Relaxed structures from a DFT study of Mo on Pb's site in PbZrO3 (Pbam)

They can include metastable forms and reference structures, such as a clean host or a free molecule. Learned potentials proposed many of the starting structures, and made any amorphous part.

A periodic cell (MoO48Pb15Zr16, charge +4), relaxed in HSE06:
80
Lattice="-5.9157 0 8.2202 5.9157 0 8.2202 0 11.8259 0" pbc="T T T"
O 0.003 3.011 1.62
O -0.213 9.132 1.939
Zr -1.366 7.338 2.053
O 0.062 5.918 2.349
O 0.228 0.34 2.728
Mo 1.425 0.726 4.111
O -1.7 1.94 4.11
O 1.55 2.42 4.109
Pb -1.712 4.526 4.109
Pb 1.783 7.218 4.112
O -1.619 7.778 4.111
Pb -1.282 10.154 4.107
O 1.28 10.211 4.11
O 2.774 0.166 5.502
O 0.228 0.34 5.493
O 2.907 5.823 5.654
O -2.908 5.911 5.823
O 0.064 5.92 5.87
Zr 4.391 1.541 6.132
Zr -1.581 1.572 6.113
O -2.849 11.783 6.09
Zr -1.366 7.338 6.169
Zr 1.538 10.226 6.17
Zr -4.335 10.415 6.177
O -3.119 8.746 6.332
O -0.213 9.13 6.285
Zr 1.468 4.432 6.385
O 2.838 8.79 6.379
O -2.874 3.061 6.522
O 3.082 3.076 6.516
O 0.002 3.011 6.595
Pb -4.085 7.49 8.082
O -1.233 1.09 8.245
O 4.681 1.085 8.197
Pb -4.776 1.561 8.169
Pb -1.613 4.296 8.182
O -4.247 4.888 8.188
O -1.729 7.13 8.211
O 4.189 7.135 8.23
Pb 4.742 10.325 8.174
O 1.215 10.686 8.153
Pb 1.141 1.561 8.27
Pb 4.306 4.298 8.257
O 1.664 4.888 8.253
Pb -1.173 10.33 8.27
O -4.699 10.681 8.287
Pb 1.831 7.491 8.363
O -2.832 3.076 9.928
O 3.046 3.066 9.919
O 0.116 2.878 10.011
Zr -4.448 4.432 10.056
O -3.076 8.79 10.062
O 2.801 8.753 10.108
O -0.112 8.957 10.065
Zr -1.525 1.54 10.31
Zr 4.335 1.572 10.325
Zr 1.451 4.468 10.319
Zr -1.38 7.403 10.291
Zr -4.375 10.227 10.271
Zr 1.579 10.415 10.265
O 3.061 11.788 10.352
O -0.039 5.876 10.503
O 3.004 5.917 10.617
O -0.036 11.808 10.559
O -3.011 5.822 10.788
O -3.141 0.164 10.938
Pb 1.185 1.482 12.328
O -1.194 1.876 12.331
O 1.616 4.053 12.331
Pb -1.491 4.654 12.328
Pb 1.837 7.524 12.334
O -1.585 7.681 12.33
O 1.4 10.102 12.331
Pb -1.08 10.348 12.334
O -0.033 11.812 14.102
O -0.033 5.881 14.158
Zr 1.451 4.468 14.342
Zr -1.38 7.402 14.37
O -0.117 8.962 14.591
O 0.11 2.884 14.657

A periodic cell (MoO48Pb15Zr16, charge +3, net moment 1 μB), relaxed in HSE06:
80
Lattice="-5.9157 0 8.2202 5.9157 0 8.2202 0 11.8259 0" pbc="T T T"
O 0.017 3.003 1.606
O -0.212 9.123 1.929
Zr -1.363 7.339 2.067
O 0.068 5.915 2.333
O 0.172 0.266 2.664
Mo 1.46 0.779 4.109
O -1.684 1.933 4.109
O 1.526 2.476 4.106
Pb -1.738 4.484 4.108
Pb 1.79 7.244 4.111
O -1.616 7.758 4.111
O 1.315 10.214 4.11
Pb -1.23 10.25 4.108
O 2.771 0.172 5.593
O 0.173 0.267 5.555
O 2.909 5.829 5.652
O -2.91 5.909 5.826
O 0.071 5.918 5.885
Zr -1.537 1.523 6.101
Zr 4.374 1.52 6.136
O -2.863 11.78 6.075
Zr -1.363 7.339 6.153
Zr 1.524 10.273 6.174
Zr -4.341 10.402 6.165
O -3.126 8.74 6.339
O -0.213 9.121 6.294
Zr 1.475 4.427 6.38
O 2.832 8.804 6.381
O -2.846 3.065 6.501
O 3.094 3.083 6.521
O 0.016 3.005 6.606
Pb -4.078 7.503 8.102
O -1.232 1.088 8.248
O 4.681 1.084 8.192
Pb -4.776 1.535 8.172
Pb -1.609 4.274 8.152
O -4.243 4.881 8.19
O -1.728 7.14 8.211
O 4.191 7.146 8.229
Pb 4.737 10.291 8.176
O 1.207 10.668 8.179
Pb 1.14 1.535 8.264
Pb 4.31 4.275 8.285
O 1.667 4.88 8.251
Pb 1.839 7.504 8.341
Pb -1.177 10.298 8.266
O -4.708 10.663 8.26
O -2.82 3.083 9.92
O 3.075 3.071 9.94
O 0.128 2.869 10.02
Zr -4.441 4.425 10.061
O 2.794 8.747 10.099
O -3.082 8.803 10.059
O -0.123 8.952 10.065
Zr -1.541 1.519 10.304
Zr 4.379 1.523 10.336
Zr 1.456 4.451 10.308
Zr -1.388 7.394 10.287
Zr -4.39 10.273 10.266
Zr 1.573 10.402 10.276
O 3.047 11.785 10.366
O -0.039 5.871 10.515
O 3 5.916 10.613
O -0.036 11.806 10.575
O -3.144 0.171 10.845
O -3.01 5.827 10.791
Pb 1.167 1.474 12.327
O -1.215 1.867 12.331
O 1.627 4.059 12.33
Pb -1.483 4.648 12.327
Pb 1.852 7.494 12.333
O -1.596 7.688 12.33
O 1.377 10.08 12.33
Pb -1.098 10.343 12.335
O -0.034 5.876 14.146
O -0.033 11.81 14.085
Zr 1.456 4.451 14.351
Zr -1.388 7.393 14.372
O 0.122 2.876 14.648
O -0.128 8.957 14.589

A periodic cell (MoO48Pb15Zr16, charge +2, net moment 2 μB), relaxed in HSE06 with forces of up to 0.16 eV/Å left:
80
Lattice="-5.9157 0 8.2202 5.9157 0 8.2202 0 11.8259 0" pbc="T T T"
O 0.013 2.985 1.659
Zr 1.415 4.413 2.038
Zr -1.391 7.386 2.035
O -0.269 9.133 1.952
O 0.063 5.963 2.279
O 0.332 0.463 2.715
O -1.389 1.856 4.11
O 1.441 3.488 4.068
Pb -1.813 4.599 4.118
Pb 1.779 7.409 4.096
O -1.662 7.723 4.109
O 1.347 9.995 4.107
Pb -1.131 10.17 4.138
Mo 0.561 1.727 4.249
O 0.225 0.295 5.59
O 2.945 5.79 5.673
O -2.911 5.866 5.836
O 0.029 5.91 5.929
Zr 1.59 10.384 6.124
O -2.839 11.709 6.085
O 3.096 11.715 6.056
Zr 4.384 1.458 6.153
O 0.146 2.781 6.197
Zr 1.443 4.41 6.171
Zr -1.395 7.371 6.185
Zr -4.37 10.368 6.192
Zr -1.625 1.468 6.257
O -0.256 9.098 6.275
O -3.181 8.68 6.362
O 2.725 8.698 6.363
O -2.869 3.014 6.471
O 3.096 2.999 6.485
O 4.765 1.042 8.235
O -1.146 1.137 8.207
Pb -4.732 1.608 8.219
Pb 1.21 1.562 8.241
Pb 4.183 4.311 8.222
Pb -1.81 4.376 8.244
O 1.654 4.705 8.173
O -4.164 4.796 8.242
O -1.775 7.106 8.233
O 4.153 7.132 8.206
Pb -4.151 7.506 8.207
Pb 1.784 7.489 8.25
Pb 4.697 10.28 8.18
O 1.169 10.643 8.18
Pb -1.206 10.285 8.292
O -4.764 10.623 8.27
O -2.842 3.012 9.939
O 0.141 2.851 10.037
O 3.045 2.982 9.956
O -3.186 8.723 10.078
O 2.733 8.681 10.071
O -0.195 9.004 10.099
Zr 4.354 1.484 10.203
Zr -1.539 1.484 10.296
Zr 1.407 4.452 10.27
Zr -1.426 7.394 10.296
Zr -4.317 10.41 10.326
Zr 1.574 10.377 10.258
O -2.758 11.679 10.347
O 3.105 11.719 10.348
O -0.045 5.893 10.462
O 0.114 0.048 10.605
O 3.009 5.859 10.569
O -2.95 5.806 10.739
Pb 1.133 1.462 12.303
O -1.284 1.771 12.332
O 1.589 4.119 12.331
Pb -1.584 4.578 12.322
Pb 1.82 7.521 12.333
O -1.646 7.714 12.327
O 1.406 10.029 12.326
Pb -1.099 10.353 12.316
O 0.102 0.041 14.031
O -0.054 5.892 14.193
Zr 1.402 4.466 14.373
Zr -1.429 7.401 14.364
O -0.192 8.993 14.542
O 0.122 2.885 14.697

A periodic cell (MoO48Pb15Zr16, charge +1, net moment 3 μB), relaxed in HSE06:
80
Lattice="-5.9157 0 8.2202 5.9157 0 8.2202 0 11.8259 0" pbc="T T T"
O -0.252 9.079 1.9
Zr 1.418 4.409 2.101
Zr -1.387 7.352 2.054
O 0.068 5.952 2.204
O 0.162 2.805 2.333
O 0.096 0.132 2.575
Mo 0.428 1.546 4.107
O -1.562 1.647 4.107
O 1.827 4.228 4.107
Pb -1.824 4.445 4.11
Pb 1.824 7.447 4.105
O -1.619 7.719 4.107
O 1.31 9.917 4.107
Pb -1.129 10.242 4.103
O 0.095 0.133 5.64
O -2.897 5.883 5.829
O 0.162 2.805 5.88
O 3.046 5.871 5.909
O 0.066 5.95 6.009
Zr 4.342 1.439 6.133
Zr 1.418 4.41 6.112
Zr 1.541 10.392 6.128
O 3.043 11.743 6.056
Zr -1.579 1.449 6.243
Zr -1.385 7.353 6.16
Zr -4.38 10.338 6.171
O -2.933 11.788 6.219
O 2.736 8.73 6.342
O -0.25 9.077 6.317
O -2.806 3.039 6.435
O 3.13 3.06 6.407
O -3.179 8.703 6.353
Pb -4.716 1.415 7.954
Pb 4.065 4.33 8.134
O -1.137 1.296 8.222
O 4.779 1.292 8.213
O -4.183 4.691 8.24
O 1.733 4.692 8.194
O -1.728 7.211 8.216
O 4.189 7.213 8.218
Pb 1.807 7.467 8.183
Pb -1.219 10.184 8.246
Pb 4.694 10.181 8.191
O 1.149 10.615 8.183
Pb -1.849 4.327 8.299
Pb -4.109 7.462 8.254
O -4.767 10.613 8.251
Pb 1.2 1.417 8.477
O 3.109 3.038 9.997
O -2.783 3.062 10.03
O 0.178 2.864 10.137
O -3.181 8.729 10.093
O 2.739 8.707 10.079
O -0.228 9.061 10.115
Zr 4.336 1.451 10.191
O 2.986 11.786 10.217
Zr -1.573 1.439 10.302
Zr 1.424 4.473 10.268
Zr -1.407 7.351 10.28
Zr 1.535 10.339 10.264
Zr -4.373 10.393 10.305
O 0.072 5.98 10.412
O -2.871 11.742 10.376
O 0.104 0.107 10.479
O -2.871 5.873 10.526
O 3.018 5.884 10.606
Pb 1.11 1.57 12.327
O -1.327 1.765 12.327
O 1.685 4.116 12.327
Pb -1.789 4.457 12.323
Pb 1.863 7.407 12.332
O -1.636 7.754 12.327
O 1.324 10.092 12.327
Pb -1.121 10.242 12.33
O 0.104 0.105 14.175
O 0.075 5.983 14.242
Zr 1.423 4.472 14.387
Zr -1.408 7.351 14.375
O 0.177 2.864 14.517
O -0.23 9.062 14.535

A periodic cell (MoO48Pb15Zr16, net moment 4 μB), relaxed in HSE06 with forces of up to 0.24 eV/Å left:
80
Lattice="-5.9157 0 8.2202 5.9157 0 8.2202 0 11.8259 0" pbc="T T T"
O -0.052 8.831 1.738
O 0.251 2.724 1.992
Zr -1.397 7.378 2.044
O -0.073 5.796 2.182
O -0.217 11.566 2.166
O -1.413 1.399 4.099
Mo 0.407 2.463 4.091
O 1.735 4.068 4.096
Pb -1.879 4.612 4.068
O -1.62 7.632 4.104
O 1.271 10.064 4.101
Pb -1.113 10.523 4.126
Pb 1.865 7.417 4.161
O -2.962 5.882 5.79
O 2.935 5.92 5.8
O -0.007 5.845 6.008
O -0.166 11.611 6.029
Zr 4.353 1.48 6.13
Zr 1.563 10.409 6.136
O 2.989 11.808 6.058
O -3.031 0.033 6.173
Zr -1.558 1.424 6.214
O 0.219 2.759 6.178
Zr 1.493 4.474 6.198
Zr -1.377 7.357 6.168
Zr -4.388 10.353 6.161
O 2.772 8.731 6.34
O -2.775 3.054 6.382
O 3.173 3.108 6.434
O -3.111 8.73 6.351
O -0.088 8.868 6.464
Pb -4.702 1.452 8.14
Pb -1.132 10.301 8.092
O 4.748 1.217 8.187
O -1.159 1.259 8.243
Pb -1.758 4.369 8.168
O -4.142 4.693 8.206
O 1.755 4.697 8.223
O -1.777 7.035 8.213
O 4.146 7.056 8.205
Pb -4.129 7.529 8.249
Pb 1.787 7.542 8.19
O -4.713 10.628 8.203
O 1.217 10.648 8.217
Pb 1.234 1.453 8.298
Pb 4.157 4.358 8.252
Pb 4.769 10.3 8.346
O -3.095 8.775 10.034
O 2.861 8.795 10.028
O -0.085 8.901 10.003
O 0.273 2.733 10.122
O 3.184 3.086 10.053
O -2.676 3.173 10.051
Zr 4.352 1.408 10.211
Zr -4.447 4.493 10.221
O -3.014 0.047 10.325
O 2.802 0.103 10.262
Zr -1.583 1.45 10.291
Zr 1.395 4.449 10.273
Zr -1.408 7.396 10.263
Zr 1.509 10.334 10.276
Zr -4.363 10.389 10.29
O -0.104 5.804 10.396
O -3.022 5.949 10.62
O 2.917 5.907 10.627
O -0.072 11.766 10.63
Pb -1.762 4.446 12.235
Pb 1.131 1.506 12.25
O -1.309 1.828 12.319
O 1.596 4.088 12.32
O -1.63 7.685 12.317
O 1.35 10.023 12.323
Pb 1.86 7.426 12.401
Pb -1.126 10.397 12.404
O -0.026 11.792 14.016
O -0.006 5.883 14.246
Zr 1.402 4.42 14.364
Zr -1.39 7.369 14.384
O 0.205 2.789 14.582
O -0.143 8.955 14.564

A periodic cell (MoO48Pb15Zr16, charge -1, net moment 3 μB), relaxed in HSE06:
80
Lattice="-5.9157 0 8.2202 5.9157 0 8.2202 0 11.8259 0" pbc="T T T"
O -0.053 8.813 1.774
O 0.298 2.659 1.994
Zr -1.405 7.37 2.061
O -0.236 11.545 2.107
O -0.143 5.735 2.265
O -1.337 1.293 4.101
Mo 0.395 2.493 4.097
O 1.802 4.016 4.1
Pb -1.555 4.532 4.095
Pb 1.906 7.447 4.126
O -1.727 7.664 4.101
O 1.257 10.12 4.1
Pb -1.112 10.549 4.104
O 2.851 5.963 5.842
O -0.133 5.742 5.926
O -3.213 6.133 6.043
O 2.932 0.039 6.064
Zr 4.355 1.466 6.136
Zr -1.404 7.362 6.141
Zr 1.583 10.379 6.145
O -0.224 11.555 6.1
O -3.083 0.108 6.177
Zr -1.564 1.447 6.2
O 0.287 2.667 6.198
Zr 1.481 4.466 6.161
Zr -4.384 10.358 6.16
O -2.718 3.136 6.26
O 2.852 8.785 6.295
O 3.228 3.151 6.386
O -0.06 8.818 6.429
O -2.977 8.889 6.459
Pb -1.154 10.293 7.978
Pb -4.102 7.462 8.069
O -1.187 1.291 8.234
O 4.724 1.267 8.193
Pb -4.702 1.466 8.167
Pb 1.221 1.469 8.245
Pb -1.736 4.405 8.248
Pb 4.182 4.396 8.163
O -4.182 4.603 8.244
O 1.715 4.607 8.184
O -1.737 7.04 8.208
O 4.176 7.057 8.217
O -4.699 10.636 8.208
O 1.228 10.637 8.216
Pb 1.811 7.469 8.352
Pb 4.763 10.294 8.43
O 2.943 8.898 9.972
O 0.287 2.711 10.1
O -2.656 3.177 10.069
O -3.053 8.792 10.106
O -0.002 8.823 10.064
Zr 4.353 1.44 10.222
O 3.21 3.144 10.159
Zr -1.41 7.39 10.246
O -3.005 0.05 10.346
O 2.805 0.132 10.266
Zr -1.572 1.453 10.283
Zr 1.423 4.445 10.281
Zr -4.442 4.472 10.261
O -0.189 5.723 10.299
Zr -4.338 10.369 10.276
Zr 1.525 10.352 10.265
O 2.691 6.141 10.379
O -3.069 5.965 10.593
O -0.079 11.753 10.656
Pb 1.121 1.559 12.273
O -1.282 1.85 12.32
O 1.363 4.215 12.321
Pb -1.681 4.418 12.275
Pb 1.815 7.329 12.329
O -1.611 7.6 12.322
O 1.38 10.027 12.323
Pb -1.098 10.383 12.347
O -0.07 11.755 14
Zr 1.418 4.434 14.358
O -0.164 5.746 14.358
Zr -1.402 7.381 14.399
O 0.253 2.739 14.58
O -0.014 8.839 14.568

A periodic cell (MoO48Pb15Zr16, charge -2, net moment 2 μB), relaxed in HSE06 with forces of up to 0.12 eV/Å left:
80
Lattice="-5.9157 0 8.2202 5.9157 0 8.2202 0 11.8259 0" pbc="T T T"
O -0.055 8.834 1.804
O 0.262 2.694 1.938
Zr 1.447 4.426 2.083
Zr -1.396 7.389 2.064
O -0.213 11.569 2.141
O -0.129 5.766 2.29
O -1.466 1.26 4.104
Mo 0.286 2.548 4.107
O 1.804 4.051 4.106
Pb -1.59 4.604 4.12
Pb 1.904 7.407 4.087
O -1.74 7.693 4.106
O 1.269 10.119 4.107
Pb -1.129 10.553 4.103
O 2.865 5.958 5.832
O -0.142 5.76 5.93
O 2.928 0.034 6.072
Zr 4.345 1.457 6.145
Zr 1.445 4.429 6.129
O -3.235 6.169 6.059
Zr -1.398 7.397 6.147
Zr 1.578 10.37 6.144
O -0.224 11.565 6.073
O -3.089 0.125 6.233
Zr -1.495 1.503 6.16
Zr -4.367 10.381 6.167
O 0.265 2.69 6.279
O -2.718 3.166 6.295
O 2.861 8.793 6.335
O 3.218 3.144 6.382
O -0.048 8.83 6.411
O -2.968 8.907 6.47
Pb -1.171 10.389 7.975
Pb -4.667 1.468 8.117
Pb -4.107 7.458 8.071
O 4.751 1.224 8.174
Pb 4.14 4.412 8.167
O -4.189 4.648 8.248
O 1.731 4.651 8.183
O -1.731 7.066 8.21
O 4.183 7.058 8.222
O -4.708 10.642 8.221
O 1.203 10.64 8.211
O -1.17 1.221 8.255
Pb 1.244 1.468 8.308
Pb -1.775 4.409 8.265
Pb 1.82 7.451 8.341
Pb 4.748 10.389 8.463
O -2.707 3.136 10.043
O 2.938 8.892 9.964
O 0.259 2.744 10.085
O 3.187 3.153 10.133
O -3.064 8.785 10.123
O -0.017 8.855 10.122
O 2.848 0.105 10.191
Zr -1.405 7.405 10.244
Zr -1.566 1.466 10.287
Zr 4.421 1.504 10.269
Zr 1.419 4.455 10.28
O -0.164 5.762 10.323
Zr -4.335 10.374 10.289
Zr 1.556 10.379 10.259
O -2.965 0.018 10.374
O 2.696 6.152 10.377
O -3.043 5.954 10.603
O -0.047 11.772 10.657
Pb 1.122 1.575 12.339
O -1.273 1.848 12.327
O 1.378 4.221 12.327
Pb -1.678 4.497 12.339
Pb 1.81 7.372 12.318
O -1.62 7.607 12.327
O 1.43 10.057 12.324
Pb -1.068 10.382 12.298
O -0.058 11.763 13.992
O -0.18 5.748 14.329
Zr 1.416 4.46 14.373
Zr -1.408 7.41 14.402
O 0.009 8.829 14.548
O 0.273 2.733 14.555

A periodic cell (MoO48Pb15Zr16, charge -3, net moment 1 μB), relaxed in HSE06 with forces of up to 0.24 eV/Å left:
80
Lattice="-5.9157 0 8.2202 5.9157 0 8.2202 0 11.8259 0" pbc="T T T"
O -0.073 8.851 1.798
O 0.32 2.593 1.873
Zr 1.37 4.389 2.138
Zr -1.404 7.397 2.071
O -0.205 11.557 2.127
O -0.081 5.849 2.241
O -1.433 1.275 4.073
Mo 0.276 2.6 4.11
O 1.827 4.041 4.136
Pb -1.515 4.547 4.138
Pb 1.909 7.402 4.077
O -1.75 7.717 4.108
O 1.268 10.131 4.102
Pb -1.151 10.593 4.101
O 2.881 5.942 5.834
O -0.112 5.801 5.952
O 2.928 0.031 6.068
Zr 4.346 1.456 6.145
Zr -1.454 1.576 6.12
Zr 1.42 4.423 6.133
O -3.244 6.171 6.087
Zr -1.406 7.399 6.147
Zr 1.575 10.363 6.134
O -0.209 11.577 6.067
O -3.032 0.097 6.174
Zr -4.344 10.396 6.167
O 0.366 2.628 6.345
O 2.852 8.786 6.309
O -2.782 3.125 6.385
O 3.228 3.142 6.396
O -0.071 8.847 6.399
O -2.978 8.901 6.461
Pb -1.189 10.437 7.926
Pb -4.64 1.504 8.119
Pb 4.123 4.423 8.138
Pb -4.127 7.433 8.068
O -1.166 1.236 8.248
O 4.747 1.207 8.162
O 1.729 4.666 8.188
O -1.746 7.082 8.215
O 4.167 7.076 8.22
O -4.694 10.632 8.214
O 1.199 10.632 8.205
Pb 1.248 1.492 8.296
Pb -1.843 4.407 8.331
O -4.231 4.644 8.272
Pb 1.806 7.432 8.363
Pb 4.748 10.397 8.471
O 2.926 8.895 9.959
O 0.241 2.767 10.087
O -2.729 3.114 10.055
O 3.16 3.124 10.092
O -3.081 8.763 10.15
O -0.027 8.854 10.145
O 2.883 0.072 10.215
Zr 4.432 1.515 10.249
Zr -1.411 7.4 10.243
Zr 1.557 10.382 10.246
Zr -1.563 1.46 10.276
Zr 1.427 4.455 10.29
O -0.156 5.771 10.309
Zr -4.338 10.365 10.289
O -2.964 0.011 10.358
O 2.686 6.167 10.363
O -3.028 5.914 10.616
O -0.037 11.781 10.658
Pb 1.105 1.577 12.341
O -1.277 1.838 12.322
O 1.377 4.225 12.336
Pb -1.702 4.501 12.335
Pb 1.814 7.361 12.327
O -1.616 7.595 12.328
O 1.421 10.047 12.319
Pb -1.035 10.345 12.303
O -0.04 11.776 13.981
Zr 1.414 4.46 14.387
O -0.178 5.759 14.358
Zr -1.415 7.415 14.407
O -0.003 8.84 14.524
O 0.248 2.75 14.557

A periodic cell (MoO48Pb15Zr16, charge -4), relaxed in HSE06 with forces of up to 0.26 eV/Å left:
80
Lattice="-5.9157 0 8.2202 5.9157 0 8.2202 0 11.8259 0" pbc="T T T"
O -0.098 8.886 1.807
O 0.345 2.615 1.881
Zr -1.474 1.568 2.089
O 0.004 5.929 2.134
Zr -1.393 7.395 2.064
O -0.197 11.577 2.106
Zr 1.385 4.42 2.154
O -1.37 1.136 4.105
Mo 0.242 2.627 4.105
O 1.938 3.968 4.106
Pb -1.481 4.494 4.116
Pb 1.928 7.455 4.09
O -1.732 7.698 4.105
O 1.258 10.159 4.108
Pb -1.154 10.59 4.104
O 2.929 5.905 5.802
O 2.922 0.027 6.104
Zr -1.475 1.562 6.122
Zr 1.381 4.422 6.057
O -0.011 5.918 6.089
O -3.234 6.179 6.099
Zr -1.398 7.398 6.145
Zr 1.565 10.359 6.147
O -0.212 11.568 6.108
O -3.047 0.091 6.167
Zr 4.337 1.451 6.16
O 2.822 8.761 6.23
Zr -4.351 10.372 6.18
O 0.35 2.61 6.334
O -2.826 3.084 6.444
O 3.199 3.115 6.416
O -2.982 8.91 6.434
O -0.089 8.875 6.41
Pb -1.19 10.421 7.925
Pb -4.653 1.511 8.138
Pb 4.082 4.396 8.112
Pb -4.148 7.343 8.058
O -1.177 1.229 8.247
O 4.746 1.233 8.181
O 1.723 4.695 8.159
O -1.78 7.128 8.222
O 4.137 7.116 8.209
O -4.699 10.628 8.215
O 1.212 10.617 8.218
Pb 1.246 1.503 8.291
Pb -1.837 4.384 8.324
O -4.203 4.695 8.269
Pb 1.779 7.329 8.359
Pb 4.727 10.437 8.514
O -2.738 3.098 10
O 3.078 3.072 9.992
O 2.912 8.881 10.006
O 0.192 2.809 10.055
O 2.903 0.062 10.247
Zr -1.415 7.397 10.239
O -3.105 8.755 10.221
O -0.076 8.909 10.181
Zr 1.575 10.374 10.245
O -2.967 0.009 10.346
Zr -1.57 1.461 10.274
Zr 1.422 4.436 10.278
O -0.107 5.825 10.253
O 2.707 6.151 10.334
Zr -4.349 10.366 10.286
O -2.977 5.902 10.631
O -0.013 11.821 10.67
O -1.295 1.841 12.327
O 1.368 4.277 12.326
Pb -1.698 4.493 12.349
Pb 1.85 7.322 12.309
O -1.589 7.602 12.327
O 1.398 10.07 12.323
Pb -1.017 10.274 12.283
Pb 1.07 1.483 12.359
O -0.026 11.814 13.976
Zr 1.422 4.445 14.375
O -0.135 5.797 14.399
Zr -1.415 7.409 14.408
O -0.036 8.872 14.498
O 0.218 2.786 14.571

A periodic cell (MoO48Pb15Zr16, charge +1, net moment 1 μB), relaxed in HSE06 with forces of up to 0.11 eV/Å left:
80
Lattice="-5.9157 0 8.2202 5.9157 0 8.2202 0 11.8259 0" pbc="T T T"
O -0.247 9.1 1.925
O 0.156 2.803 1.951
Zr -1.393 7.394 2.042
Zr 1.431 4.42 2.077
O 0.03 5.923 2.241
O 0.203 0.253 2.694
O -1.62 1.739 4.107
Mo 0.458 1.821 4.105
O 1.429 3.629 4.106
Pb -1.853 4.593 4.104
Pb 1.796 7.442 4.108
O -1.668 7.69 4.107
O 1.388 9.96 4.107
Pb -1.106 10.328 4.112
O 0.203 0.253 5.52
O 2.958 5.806 5.694
O -2.925 5.866 5.836
O 0.032 5.924 5.972
Zr 1.432 4.418 6.135
Zr 1.572 10.423 6.11
O 3.112 11.714 6.11
Zr -1.55 1.477 6.185
Zr 4.386 1.475 6.152
Zr -1.392 7.392 6.172
Zr -4.349 10.377 6.183
O -2.823 11.698 6.154
O 0.153 2.804 6.259
O -0.25 9.102 6.287
O -3.181 8.676 6.377
O 2.728 8.711 6.367
O -2.827 3.027 6.467
O 3.122 3.033 6.473
O -1.112 1.119 8.209
O 4.803 1.115 8.227
Pb -4.702 1.547 8.204
Pb 1.217 1.547 8.232
Pb -1.816 4.362 8.216
Pb 4.1 4.362 8.214
O 1.718 4.729 8.183
O -1.78 7.097 8.229
O 4.137 7.098 8.205
Pb -4.139 7.498 8.213
Pb 1.778 7.5 8.223
Pb 4.693 10.329 8.167
O 1.152 10.66 8.172
O -4.193 4.733 8.251
Pb -1.223 10.334 8.269
O -4.762 10.656 8.261
O -2.789 3.038 9.964
O 3.092 3.031 9.967
O 0.182 2.825 10.052
O -3.185 8.712 10.069
O 2.74 8.684 10.051
O -0.178 8.981 10.091
Zr -1.531 1.475 10.283
Zr 4.366 1.477 10.25
Zr 1.409 4.46 10.264
Zr -1.425 7.404 10.284
Zr -4.344 10.422 10.324
Zr 1.566 10.376 10.252
O -2.806 11.716 10.323
O 3.084 11.707 10.28
O -0.058 5.876 10.458
O 0.085 0.011 10.618
O 2.987 5.87 10.598
O -2.961 5.809 10.743
Pb 1.143 1.511 12.32
O -1.285 1.752 12.328
O 1.606 4.106 12.327
Pb -1.606 4.597 12.321
Pb 1.831 7.508 12.334
O -1.655 7.707 12.328
O 1.419 10.028 12.327
Pb -1.078 10.397 12.33
O 0.088 0.012 14.037
O -0.05 5.883 14.198
Zr 1.408 4.458 14.389
Zr -1.425 7.402 14.371
O 0.176 2.831 14.613
O -0.182 8.985 14.56

A periodic cell (MoO48Pb15Zr16, charge -4), relaxed in HSE06 with forces of up to 0.14 eV/Å left:
80
Lattice="-5.9157 0 8.2202 5.9157 0 8.2202 0 11.8259 0" pbc="T T T"
O 0.038 8.879 1.768
O -0.226 11.677 1.785
Zr -1.395 1.445 2.036
O 0.035 2.92 2.031
O 0.033 5.942 2.013
Zr 1.401 4.359 2.058
Zr -1.43 7.31 2.064
Mo 2.68 0.277 4.111
O -1.662 1.526 4.11
Pb -1.879 4.183 4.11
O 1.68 4.618 4.111
Pb 1.876 7.101 4.112
O -1.38 7.729 4.11
Pb -1.569 10.071 4.109
O 1.047 10.566 4.111
O -3.025 6.071 5.872
O -2.836 3.165 6.056
O -2.741 9.132 6.148
Zr 1.58 10.4 6.097
O -3.15 0.273 6.171
Zr -1.394 1.447 6.183
O 0.034 2.924 6.19
O 3.166 3.28 6.165
Zr 1.402 4.36 6.164
O 0.037 5.947 6.208
O 2.817 6.118 6.154
Zr -1.431 7.312 6.157
O 2.584 0.396 6.259
O 2.89 8.847 6.25
O -0.222 11.683 6.441
O 0.036 8.882 6.454
Pb 1.711 7.36 7.836
Pb -1.305 10.094 7.937
Pb -4.359 1.14 8.075
Pb 4.168 4.087 8.114
O -1.751 1.707 8.222
O 4.169 1.705 8.218
O -4.182 4.534 8.223
O 1.735 4.536 8.219
O -1.712 7.403 8.198
O 4.205 7.403 8.242
O -4.306 10.578 8.189
Pb -1.749 4.09 8.327
O 1.615 10.576 8.252
Pb 1.549 1.136 8.366
Pb 4.613 10.092 8.504
Pb -4.206 7.36 8.606
O 0.099 8.804 10.01
O -0.024 0.016 10.156
O -3.331 0.398 10.182
O 0.02 2.924 10.193
Zr 1.372 4.361 10.222
O -3.022 8.851 10.191
O 2.764 0.273 10.271
Zr -1.502 1.383 10.324
O -2.749 3.281 10.275
O -0.032 5.883 10.31
O -3.102 6.12 10.287
Zr -1.365 7.383 10.26
O 3.176 9.133 10.293
Zr 1.45 10.276 10.262
Zr -4.335 10.402 10.345
O 3.081 3.166 10.383
O 2.89 6.072 10.569
Pb 1.817 1.162 12.331
O -1.707 1.871 12.33
Pb -1.739 4.196 12.329
O 1.534 4.542 12.331
Pb 1.607 6.927 12.332
O -1.651 7.341 12.33
Pb -1.407 10.337 12.334
O 1.753 10.597 12.33
Zr -1.503 1.383 14.336
O -0.033 5.882 14.35
Zr 1.371 4.36 14.438
Zr -1.364 7.383 14.4
Zr 1.448 10.276 14.399
O -0.024 0.014 14.497
O 0.02 2.923 14.468
O 0.103 8.799 14.655
